First-principles data

| Crystal | Symmetry | System | Theory | Remark | Result | observed |
|---|---|---|---|---|---|---|
| Ge₉Si₂C | P3m1 | - | PBEsol+SOC | - | density of states within about 0.4 eV of the Fermi level 0.112 states/eV per atom | - |
| Zr₂TiTaS₈ | P3̄m1 | - | HSE06+D3(BJ) | - | density of states within about 0.4 eV of the Fermi level 0.226 states/eV per atom | - |
| Mn₂C | Pnnm | FM configuration | OFR2 | - | density of states within about 0.4 eV of the Fermi level 0.875 states/eV per atom; spin polarisation near the Fermi level 31.41 %; largest spin moment on one atom 2.012 μB | - |
| HfZr3Se6Te2 | P3m1 | at 1.5 GPa | rev-vdW-DF2 | - | density of states within about 0.4 eV of the Fermi level 0.249 states/eV per atom | - |
| Y4GeBiSe2 | Imma | -1% biaxial strain in the (001) plane | optPBE-vdW | - | density of states within about 0.4 eV of the Fermi level 0.290 states/eV per atom | - |
| orthorhombic MnCoSi | Pnma | +2% uniaxial strain along [010] | LAK | - | density of states within about 0.4 eV of the Fermi level 0.238 states/eV per atom; spin polarisation near the Fermi level 27.13 %; largest spin moment on one atom 3.476 μB | unstrained MnCoSi (Pnma): ordered moment = 2.2 μB (powder, for Mn, neutron diffraction) |
| Cu₃IrIn₈ | Pm3̄m | P = 3 GPa | r²SCAN+SOC | doubtful | density of states within about 0.4 eV of the Fermi level 0.397 states/eV per atom | - |
| Na₃Tl₃Ga₂N₆ | P6̄ | in the unit cell of Na₃In₃Ga₂N₆ | LDA | - | density of states within about 0.4 eV of the Fermi level 0.521 states/eV per atom | - |